First-principles data

At the DFT (PBE) level, α-quartz SiO2 (P3221) (-2% biaxial strain in the (0001) plane) shows a calculated band-gap energy of 5.77 eV. Experimentally, unstrained SiO2 (quartz, P3121) has a band gap of 9.0 eV (approximate).

At the r²SCAN+rVV10 level, BaGeO3 (#155) shows a calculated band-gap energy of 1.41 eV.

At the DFT (PBEsol) level, AlBN2 (#160) (+2% biaxial strain parallel to (0001)) shows a strain energy of 11.08 meV/atom and a mean in-plane stress σ∥ (positive = tensile) of 10.64 GPa.

According to DFT (PBE), Pt4SiGe3 (#6) has a crystal density of 12.90 g cm⁻³, a mean nearest-neighbour distance of 2.488 Å, a lattice parameter along the a axis of 5.799 Å, a lattice constant b of 3.704 Å, a lattice parameter c of 6.150 Å and a lattice parameter β (conventional cell) of 90.16 degrees.

At the DFT (PBE) level, Li3Ge2 (#127) shows a V/N of 16.8 Å3/atom.

According to DFT (LDA), LaCsTe2 (#166) (remark: without LO-TO splitting) has a maximum zone-center phonon frequency (no LO-TO splitting) of 146 cm⁻¹.

According to DFT (PBE), AlRu2O4 (#227) (remark: doubtful: it includes the strain energy of another functional's geometry) has an enthalpy of formation of -1.21 eV per atom.

At the HSE06@PBE level, HfZrO4 (Pc) (-1% biaxial strain in the (001) plane) shows a calculated band-gap energy of 6.00 eV.

According to rev-vdW-DF2, MnCuSb (#119) ((100) in-plane biaxial strain of +2%, no out-of-plane cell relaxation) has a maximum local spin moment of 3.933 Bohr magnetons. Measurements on unstrained MnCuSb (cubic half-Heusler, F-43m) find an ordered moment of 3.95 μB (for Mn).

According to SevenNet-l3i5 (machine-learned potential), Rh2O3(II)-type In2O3 has a V/N of 12.9 Å3/atom. Experimentally, In2O3 (R-3c) has a volume of 12.61 Å³/atom (diffraction).

At the DFT (PBEsol) level, TaGeSi (I4mm) shows an electronic density of states at the Fermi level N(EF) of 0.276 states/eV per atom and a Fermi velocity averaged over the Fermi surface of 7.890 10⁵ m/s.

At the DFT (r2SCAN) level, Ni3GeSi2 (#6) (under uniaxial strain of +2% in the [001] direction, other dimensions fixed) shows a D(E) averaged from about 0.4 eV below to about 0.4 eV above EF of 0.302 states/eV per atom, a strain energy of 4.224 meV/atom and a uniaxial stress (tension positive) of 5.462 GPa.

At the DFT (PBEsol) level, Li2MnCl4 (Fmmm) (+1.5% biaxial strain in the (001) plane) shows a magnetization M of 0.00 μB/atom.

According to GW (G0W0@PBE), wurtzite MgTe (from an initial WZ structure) has a calculated minimum vertical band gap of 3.526 eV. As measured, it has a band gap of 3.49 eV (β, wurtzite, direct).

At the rev-vdW-DF2 level, BN (Fmm2) (+3% biaxial strain in the (010) plane) (remark: without LO-TO splitting) shows a maximum zone-center phonon frequency (no LO-TO splitting) of 1187 cm⁻¹. When unstrained BN (hexagonal, AA' stacking, P63/mmc) is measured, the highest zone-centre phonon is 1367 cm⁻¹ (infrared spectroscopy).

At the PBE0@PBE level, InAgSeS (#24) shows a calculated band-gap energy of 1.84 eV.